First-principles data

According to SCAN+rVV10, tetragonal Pd2Si3 (P-4c2) (remark: doubtful: it includes the strain energy of another functional's geometry) has a formation enthalpy of -0.2 eV atom⁻¹. Experiment gives unstrained CuAlO2 (P63/mmc) a volume of 9.99 Å³/atom (diffraction). At the HSE06 level, 2H-CuAlO2 (P63/mmc) (+0.5% biaxial strain in the (10-10) plane) shows a volume per atom of 10 Å³/atom.